{"formula": "Ru2PtPdNi4", "sg": "Pmm2", "case": "-2% biaxial strain in the (010) plane", "xc": "PET-OMAD-S (machine-learned potential)", "strain energy per atom [meV per atom]": 10.50, "⟨σ∥⟩ (tension positive) [GPa]": -6.920}
{"formula": "Sn3Ge3Se5Te", "sg": "P4mm", "xc": "LDA", "remark": "doubtful: it includes the strain energy of another functional's geometry", "heat of formation [eV atom⁻¹]": -0.32}
{"formula": "calcium hexafluorotitanate (CaTiF6)", "sg": "Fm-3m", "case": "(001)-plane biaxial strain: +2%", "xc": "PET-MAD-S 1.6 (machine-learned potential)", "volume [A^3/atom]": 18.1, "lab value": "unstrained CaTiF6 (R-3m): volume = 16.99 Å³/atom (diffraction)"}
{"formula": "Ba4CuO5", "sg": "I4/m", "xc": "r2SCAN", "ρ [g/cm^3]": 6.175, "average nearest-neighbor distance ⟨dNN⟩ [Å]": 2.359, "cell length a [Å]": 8.187, "unit cell dimension c [Å]": 5.560, "average nearest-neighbor distance at the 6-coordinate Ba site [Å]": 2.737}
{"formula": "tellurium dioxide (TeO2)", "sg": "Aea2", "xc": "HSE06+D3(BJ)", "remark": "doubtful", "calculated Eg [eV]": 0.38, "lab value": "TeO2 (amorphous): optical gap = 3.37 eV"}
{"formula": "TiMo5", "sg": "Cmmm", "xc": "HSEsol+SOC", "calculated Eg [eV]": 0.00}
{"formula": "MgTaCo2", "sg": "Fm-3m", "case": "on the lattice of MgZrCo2", "xc": "PBEsol", "C12 [GPa]": 93.99, "C44 [GPa]": 80.45, "largest on-site spin moment [Bohr magnetons]": 0.611, "Poisson's ratio (Voigt–Reuss–Hill average)": 0.272, "isotropic aggregate VP [km s⁻¹]": 4.990, "polycrystalline shear wave velocity [km s⁻¹]": 2.794}
{"formula": "silicon dioxide (SiO2)", "sg": "P21/c", "xc": "PBEsol", "remark": "doubtful: it relaxed to a cell whose proportions differ from the given one's by over 8%", "volume [A^3/atom]": 11.9, "lab value": "SiO2 (P3121): volume = 12.58 Å³/atom (diffraction)"}
{"formula": "Fe2Rh3Au2P", "sg": "Pbam", "xc": "PBE", "largest on-site spin moment [Bohr magnetons]": 2.780}
{"formula": "Rb2K2CdBi2", "sg": "R-3m", "case": "+2% biaxial strain in the (10-10) plane", "xc": "HSE06", "calculated smallest direct gap [eV]": 0.842}
{"formula": "Rb3TcO4", "sg": "I-42m", "case": "under uniaxial strain of +2% in the [100] direction", "xc": "MACE-MPA-0 (machine-learned potential)", "volume [A^3/atom]": 22.4}
{"formula": "trifluorophosphine (PF3)", "sg": "Ama2", "case": "(100)-plane biaxial strain: +0.75%", "xc": "r2SCAN+D4", "remark": "doubtful", "reciprocal of the direction-averaged inverse hole effective mass [m_e]": 5.277}
{"formula": "In2Al3P5", "sg": "R3m", "case": "+0.75% biaxial strain in the (10-10) plane", "xc": "SevenNet-l3i5+D3(BJ) (machine-learned potential)", "strain energy per atom [meV per atom]": 1.075, "⟨σ∥⟩ (tension positive) [GPa]": 1.036}
{"formula": "CdGaSbS", "sg": "R3m", "xc": "PBEsol", "remark": "doubtful: the gap is so narrow that the bands may be crossed or inverted", "calculated Eg [eV]": 0.06}
{"formula": "Na2HI", "sg": "P4/mmm", "xc": "HSE06", "calculated smallest direct gap [eV]": 3.934, "median photon energy hν for optical transitions [eV]": 7.692}
{"formula": "Ta2Ru", "sg": "C2/m", "case": "under uniaxial strain of +1.2% in the [100] direction", "xc": "optB88-vdW", "density of states within about 0.2 eV of the Fermi energy [states/eV per atom]": 0.710}